Computed values

Task: estimate the r2SCAN+U result for Rb2Os2Mo6O27 (P-1).
Answer: calculated minimum direct energy gap 2.57 eV

Q: What does r2SCAN+rVV10 give for LiLaS2 (R-3m)?
A: The ρ is 3.81 g/cm^3 and the cohesive energy E_c is 5.09 eV/atom.

Task: estimate the r2SCAN0 result for fluorite CdF2.
Answer: average volume per atom 13 Å³/atom
Experiment gives CdF2 (Fm-3m) a volume of 13.03 Å³/atom (diffraction).

Q: What does r2SCAN+U give for LiCoF4 (I4_1md)?
A: The largest atom-resolved magnetic moment is 3.10 Bohr magnetons, the saturation magnetization is 0.00 T and the E(lowest non-FM order) − E(FM) is -34 meV per magnetic atom.
Measurements on LiCoF4 (P21/c) find an ordered moment of 3.62 μB (for Co, at 2 K, by neutron diffraction, on a powder).

Q: What does HSEsol give for NaZnSb (P6_3/mmc)?
A: The calculated minimum direct energy gap is 1.48 eV.

Q: What does r2SCAN+U give for NaCrCl3 (Cc)?
A: The largest atom-resolved magnetic moment is 3.47 Bohr magnetons, the saturation magnetization is 0.41 T and the E(lowest non-FM order) − E(FM) is 7 meV per magnetic atom.

Task: estimate the DFT (r2SCAN) result for CuSO4 (Pnma).
Answer: net magnetization 0.0 μ_B/atom

Q: What does r2SCAN+rVV10 give for CsSnVSe4 (P-1)?
A: The ρ is 4.53 g/cm^3 and the cohesive energy E_c is 3.73 eV/atom.

Task: estimate the DFT (r2SCAN) result for Fe2Al3Si (Fd-3m).
Answer: average volume per atom 13 Å³/atom

Task: estimate the DFT (r2SCAN) result for RbMnFeSe3 (C222_1).
Answer: average volume per atom 28 Å³/atom

Task: estimate the hybrid DFT (HSE06) result for Cs2NaYBr6 double perovskite.
Answer: formation energy per atom -2.0 eV/atom

Q: What does r2SCAN+rVV10 give for CsHg2Br5 (P21/m)?
A: The formation energy per atom is -0.9 eV/atom.

Task: estimate the hybrid DFT (HSE06) result for Cs2AgNbS4 (Fddd).
Answer: calculated band gap 3.2 eV

Q: What does DFT (r2SCAN) give for LaGdI6 (R3)?
A: The average volume per atom is 49 Å³/atom.

Task: estimate the r2SCAN+rVV10 result for Cs2Te2 (Pbam).
Answer: ρ 4.94 g/cm^3, energy above the convex hull of competing phases -43 meV atom⁻¹ and cohesive energy E_c 2.74 eV/atom

Q: What does r2SCAN+U fit to orders give for NiMn2F6 (P42/mnm) (transition: Néel)?
A: The molecular-field Néel point (fit to ordered spin states) is 90 K, the Weiss temperature θ from a fit to spin-configuration energies is -73 K, the magnon bandwidth from energy mapping is 27 meV and the magnon velocity from energy mapping is 2.3 km s⁻¹.

Task: estimate the DFT (PBE) result for Y2GeTe (R-3m).
Answer: formation energy per atom -1.2 eV/atom

Q: What does DFT-LDA give for Ni2Al2Si (P-3m1)?
A: The average volume per atom is 13 Å³/atom.

Q: What does r2SCAN+rVV10 give for Os3C4O4Br8 (P1) (remark: the magnetic order is undecided)?
A: The largest atom-resolved magnetic moment is 1.14 Bohr magnetons, the saturation magnetization is 0.05 T and the E(lowest non-FM order) − E(FM) is -0.2 meV per magnetic atom.

Q: What does r2SCAN+rVV10 give for MgMnS2 (Imm2)?
A: The largest altermagnetic band splitting is 0.84 eV, the avg. altermagnetic splitting ΔE_avg is 0.135 eV and the E(lowest non-altermagnetic order) − E(lowest altermagnetic order) is 17.5 meV per magnetic atom.

Q: What does DFT (r2SCAN) give for Mn2TaN4 (Fd-3m)?
A: The ρ is 7.73 g/cm^3, the cohesive energy E_c is 5.48 eV/atom and the electronic density of states at the Fermi level N(E_F) is 0.254 per eV per atom.

Q: What does r2SCAN+U give for MnFeO(PO4) (C2/c)?
A: The largest atom-resolved magnetic moment is 4.18 Bohr magnetons, the saturation magnetization is 0.00 T and the E(lowest non-FM order) − E(FM) is -117.1 meV per magnetic atom.

Q: What does DFT (r2SCAN) give for Mg2IrH6 (Fm-3m)?
A: The ρ is 5.67 g/cm^3, the energy above the convex hull of competing phases is 111 meV atom⁻¹, the cohesive energy E_c is 3.02 eV/atom and the electronic density of states at the Fermi level N(E_F) is 0.27 per eV per atom.

Q: What does DFT (PBE) give for B1 SrTe?
A: The average volume per atom is 38 Å³/atom.